Simulation summary

Q: What does DFT (PBEsol) give for MgPb2S2Se [Imm2] (+1% biaxial strain in the (100) plane)?
A: The theoretical lowest direct bandgap is 1.040 eV.

Q: What does DFT (PBE) give for an isolated sheet of SnVS2Se2 (remark: doubtful)?
A: The maximum spin magnetic moment on a single atom is 0.877 μ_B.

Task: estimate the GW (G0W0 from PBE) result for AlGaN2 [P3m1, #156] (+1% [0001] uniaxial strain).
Answer: theoretical lowest direct bandgap 4.047 eV

Q: What does DFT (PBE) give for HfSnS4 [P-3m1] (remark: doubtful: it includes the strain energy of another functional's geometry)?
A: The E_form is -0.98 eV per atom.

Q: What does DFT (PBEsol) give for InPtBa [P-6m2, #187]?
A: The mean density of states in a window of roughly ±0.2 eV centred on EF is 0.731 states/eV per atom and the average electron speed at the Fermi level is 4.486 10⁵ m/s.

Experiment gives NiK2As2 (Cmcm) a volume of 26.32 Å³/atom (diffraction).
Task: estimate the MACE-MPA-0 (machine-learned potential) result for NiK2As2 [Cmcm, #63].
Answer: mean atomic volume 27.7 Å³ per atom

Task: estimate the DFT (PBEsol) result for ZrHfGe2O8 [Pmm2, #25] (pressurized to 7.5 GPa).
Answer: mean atomic volume 10.0 Å³ per atom

Task: estimate the HSE06@PBE result for MoW2O9 [Cmmm, #65] (+3% [001] uniaxial strain).
Answer: theoretical lowest direct bandgap 1.986 eV

When FeTi (Pm-3m) is measured, the band gap is 0 eV (CsCl type, a metal, no gap).
Q: What does LAK give for B2 FeTi?
A: The theoretical band gap is 0.00 eV.

Q: What does rVV10 give for CoRh [P-6m2, #187] (+1.5% (11-20) biaxial strain, out-of-plane dimension fixed)?
A: The N(EF) is 1.100 states/eV per atom, the average electron speed at the Fermi level is 3.575 10⁵ m/s, the spin polarization near the Fermi level is -35.01 %, the maximum spin magnetic moment on a single atom is 1.957 μ_B, the total energy per atom referenced to zero strain is 8.212 meV/atom and the average in-plane stress (σxx + σyy)/2 (tensile > 0) is 6.915 GPa.

Q: What does HSE06@PBE give for AlGa2P3 [I-4m2, #119]?
A: The theoretical band gap is 2.33 eV.

Task: estimate the vdW-DF-cx result for NiPtRhRu [Pmmm, #47].
Answer: E_form 0.08 eV per atom

Q: What does rev-vdW-DF2 give for SnGeSSe [Pm, #6] (+1% biaxial strain parallel to (001))?
A: The total energy per atom referenced to zero strain is 1.100 meV/atom and the average in-plane stress (σxx + σyy)/2 (tensile > 0) is 0.788 GPa.

Task: estimate the DFT-LDA result for GeSiS2Se2 [C2, #5] (C2 ordering, 50% unlike pairs).
Answer: mean atomic volume 23.2 Å³ per atom

Q: What does DFT-LDA give for TiPbO2Te [P4/mmm, #123]?
A: The E_form is -1.47 eV per atom.

Q: What does RPBE give for a sheet of CoCl2?
A: The VBM depth below vacuum is 6.36 eV.

Experiment gives FePt (CuAuI type, P4/mmm) an ordered moment of 2.8 μB (for Fe, 300 K, atomically ordered).
Task: estimate the DFT (PBEsol) result for FePt [Pm-3m, #221] (remark: not the ground state).
Answer: mean density of states in a window of roughly ±0.2 eV centred on EF 1.397 states/eV per atom, average electron speed at the Fermi level 3.157 10⁵ m/s, spin polarization near the Fermi level -81.82 % and maximum spin magnetic moment on a single atom 2.969 μ_B

Task: estimate the PET-MAD-S 1.6 (machine-learned potential) result for In4B4As3Bi5 [Pmm2, #25] (remark: doubtful: it relaxed to a cell whose proportions differ from the given one's by over 8%).
Answer: mean atomic volume 25.8 Å³ per atom

Q: What does DFT (PBEsol) give for Al2Ga3ScN6 [P3m1, #156]?
A: The lattice parameter along the a axis is 3.201 angstrom, the unit-cell parameter c is 15.58 angstrom, the mass density is 4.708 g/cm3 and the mean nearest-neighbor separation is 1.935 angstrom.

Q: What does DFT (PBEsol) give for V3ZrN4 [Pm-3m, #221]?
A: The mean density of states in a window of roughly ±0.2 eV centred on EF is 0.825 states/eV per atom, the VRH shear modulus G is 173.3 GPa, the E_VRH is 437.8 GPa, the C12 is 135.9 GPa, the C44 is 132.2 GPa and the Hill-averaged Poisson ratio is 0.263.

In the lab, AlN (F-43m) shows a smallest direct gap of 5.93 eV (film, spectroscopic ellipsometry).
Q: What does HSE06 hybrid DFT give for AlN [P63/mmc]?
A: The theoretical lowest direct bandgap is 3.830 eV.

Task: estimate the HSE06 hybrid DFT result for Ca4GeBr4 [P-43m, #215].
Answer: theoretical lowest direct bandgap 0.926 eV

Task: estimate the DFT (PBE) result for NbTa3O10 [Pmm2, #25] (+1.5% biaxial strain parallel to (001)).
Answer: electron effective mass 0.59 m₀

Task: estimate the r2SCAN meta-GGA result for AgBa2Sb [Fm-3m, #225].
Answer: hole effective mass (harmonic mean over directions) 0.219 m₀

Experimentally, NbAl3 (DO22, I4/mmm) at ambient pressure has a density of 4.5 g/cm³ (approximate). Experimentally, NbAl3 (tetragonal, I4/mmm) at ambient pressure has a = 3.848, c = 8.615 Å.
Q: What does DFT (PBE) give for D022 niobium trialuminide [I4/mmm, #139] (pressurized to 3 GPa)?
A: The lattice parameter along the a axis is 3.824 angstrom, the unit-cell parameter c is 8.565 angstrom, the mass density is 4.609 g/cm3, the mean nearest-neighbor separation is 2.704 angstrom, the shortest Al–neighbor distance in the first coordination shell is 2.704 angstrom and the maximum distance from Al to its first-shell neighbors is 2.871 angstrom.

Q: What does DFT (PBEsol) give for Sn3SiO8 [R-3] (+2.4% biaxial strain in the (0001) plane) (remark: doubtful)?
A: The hole effective mass (harmonic mean over directions) is 2.119 m₀.

Q: What does PET-MAD-S 1.6 (machine-learned potential) give for NbTiHf2N4 [Imma, #74] (Imma ordering, 46% unlike pairs)?
A: The E_form is -1.74 eV per atom.

Task: estimate the DFT-LDA result for RuAlLa2Se6 [P4/mmm, #123].
Answer: magnetization M 0.13 μB/atom

Q: What does DFT (PBEsol) give for WTiHf2O8 [Pmmm, #47] (+1.6% [100] uniaxial strain)?
A: The mean atomic volume is 11.7 Å³ per atom.

Q: What does DFT-LDA give for Ag4ScLu3 [Im-3m, #229]?
A: The N(EF) is 0.606 states/eV per atom.

Task: estimate the optB88-vdW result for ReMoS2Te2 [P3m1, #156].
Answer: mean density of states in a window of roughly ±0.2 eV centred on EF 0.443 states/eV per atom

Task: estimate the DFT (PBE) result for Cu2NBr [C2, #5].
Answer: mean density of states in a window of roughly ±0.2 eV centred on EF 0.539 states/eV per atom and average electron speed at the Fermi level 4.723 10⁵ m/s